Formula & Symmetry & Case & Theory & Remark & Result & experiment \\
\hline
SrV$_2$O$_6$ (strontium metavanadate) & C2/c & - & PBEsol & - & B$_0$ 30 GPa & - \\
CsClF$_6$(11-20) surface & R-3 & slab thickness = 3.9 Å & HSEsol & - & EA 4.6 eV & - \\
Al$_4$NPAs$_2$ & I-42m & - & HSE06 & - & C$_{44}$ 74.53 GPa; Γ-point frequency of the computational cell's topmost phonon branch 576.4 cm^-1; Poisson's ratio from the Hill-averaged bulk and shear moduli 0.266; theoretical Vickers hardness (H$_v$, empirical model) 8.634 GPa; speed of sound (longitudinal, polycrystalline) 7.228 km/s; transverse wave speed c$_T$ in a polycrystalline solid 4.081 km/s & - \\
PdPt$_5$NiSn & Pmmm & - & SevenNet-0 (machine-learned potential) & - & V/N 16 Å3/atom & - \\
MnPt$_2$Cu$_6$(100) surface & C2/m & slab thickness = 10.5 Å & PBEsol+DMFT & not the ground state & highest long-lived on-site d-electron moment in the paramagnetic (PM) phase 3.640 μ_B; maximum short-time (τ = 0) d-shell moment 3.774 μ_B & - \\
K$_2$Na$_2$Ag$_2$SbBi & Pm & - & BEEF-vdW & - & average electron effective mass 0.17 m0 & - \\
Zr$_3$SiS$_8$ & P-3m1 & - & HSE06+D3(BJ) & doubtful: it includes the strain energy of another functional's geometry & formation energy from the elements -1.5 eV/atom & - \\
Cr$_2$Te$_2$BrI & Pmm2 & 2D sheet, 2-layer stack & LDA & - & magnetization M 1.0 μ_B/atom & - \\
Mo$_4$TeSe$_2$S$_5$ & - & 2D sheet & r2SCAN & - & alloy formation energy referenced to the corresponding Mo$_2$SeS$_3$ and Mo$_2$Te$_3$Se sheets -0.211 meV/atom & - \\
ScInS$_3$ & - & neutral point defect v$_\text{Sc}$ in a sheet, supercell size: 20 atoms & PBEsol & doubtful: the cell, or its vacuum, may be too small for this result & ionization energy 6.2 eV & - \\
Ti$_2$ZnN MAX phase & - & point defect W$_\text{Ti}$, on 1 of 16 sublattice sites & optPBE-vdW & - & N(E) within ~0.4 eV of E$_F$ 0.563 states/eV per atom & - \\
Ni$_3$ZnN & Pm-3m & - & PBEsol & - & N(E) within ~0.4 eV of E$_F$ 0.723 states/eV per atom & - \\
Co$_2$Ni$_2$Cu$_3$ & R-3m & - & PBEsol & - & transverse wave speed c$_T$ in a polycrystalline solid 3.016 km/s; Θ$_D$ (elastic) 455.1 K & - \\
Y$_6$Zn$_5$Al(010) surface & Cmmm & slab thickness = 22.5 Å & PBEsol & - & surface energy σ 1.2 J m⁻² & - \\
YAuAgAl(110) surface & F-43m & slab thickness = 7.1 Å & PBEsol & - & N(E) within ~0.2 eV of E$_F$ 0.651 states/eV per atom & - \\
CaMgIn & P-62m & (10-10) surface, 20.7 Å film & HSE06 & - & E$_{vac}$ − E$_F$ 3.1 eV & - \\
L12 TiIr$_3$ & - & - & OFR2 & - & V/N 14 Å3/atom & volume = 14.36 Å³/atom (diffraction) \\
Hf3ZrCN3 & Pm-3m & neutral O interstitial, 32-atom cell & SG4 & - & N(E) within ~0.4 eV of E$_F$ 0.234 states/eV per atom & - \\
Cr$_2$TiO$_4$ & C2/c & neutral point defect v$_\text{O}$, supercell size: 28 atoms & BEEF-vdW & - & total spin moment m$_s$ of the cell 0.002 μ_B; largest on-site spin moment 3.508 μ_B & - \\
HfNb$_2$IrO$_8$ & Cmmm & - & BLYP & - & N(E) within ~0.4 eV of E$_F$ 0.145 states/eV per atom & - \\
Y$_5$AsSb$_4$(100) surface & I4/mmm & slab thickness = 6.4 Å & PBEsol & - & N(E) within ~0.2 eV of E$_F$ 0.500 states/eV per atom & - \\
Ti$_5$Te & Cmmm & - & LDA & - & N(E) within ~0.2 eV of E$_F$ 1.358 states/eV per atom & - \\
wolframite-type zinc molybdate & - & point defect Pb$_\text{Zn}$, on 1 of 8 sublattice sites & r2SCAN+SOC & - & substitutional energy 2.0 eV & - \\
Mg$_2$ZnCdS$_4$ & Cm & - & PBEsol & - & formation energy from the elements -1.1 eV/atom & - \\
RhAl6Ge2 & P-62m & (10-10) surface, 5.8 Å film & r2SCAN & - & E$_{vac}$ − E$_F$ 4.1 eV & - \\
Zr$_3$In & P6$_3$/mmc & neutral point defect In$_\text{Zr}$ (site 2 of 2), supercell size: 32 atoms & PBEsol & doubtful: the average over energy may be far from the value at the Fermi level itself, and can even change the other way & N(E) within ~0.4 eV of E$_F$ 0.957 states/eV per atom & - \\
NbW$_7$ & R-3m & neutral point defect v$_\text{Nb}$, supercell size: 32 atoms & PBEsol & - & N(E) within ~0.4 eV of E$_F$ 0.488 states/eV per atom & - \\
Y$_6$Sb$_2$As$_3$Te & P-1 & point defect Mn$_\text{Sb}$, on 1 of 6 sublattice sites & PBEsol & - & cell parameter a 4.156 angstrom; length of lattice vector b 8.412 angstrom; c lattice constant 9.446 angstrom; volume change per atom -0.625 % & - \\
Zr5Te6 & P-3m1 & Sn substituting for Zr (site 4 of 4), 1 in 15 & PBEsol & - & N(E) within ~0.4 eV of E$_F$ 0.590 states/eV per atom & - \\
Bi$_2$GeO$_5$ & Cmc2$_1$ & - & HSE06 & - & median of the energy distribution of optical transitions 8.131 eV & - \\
Ba$_4$Ga$_8$PSe$_{15}$ & P2 & - & PBEsol & doubtful: the moment doesn't fit the electron count, so bands are partly filled on this k-mesh & calculated largest gap near E$_F$ 1.085 eV; calculated energy separation between the highest filled and lowest empty states 0.000 eV & - \\
YAg & Pm-3m & neutral Y-on-Ag antisite, 32-atom cell, Ag-rich & vdW-DF-cx & doubtful: it includes the strain energy of another functional's geometry & ΔE$_f$ 2.4 eV & - \\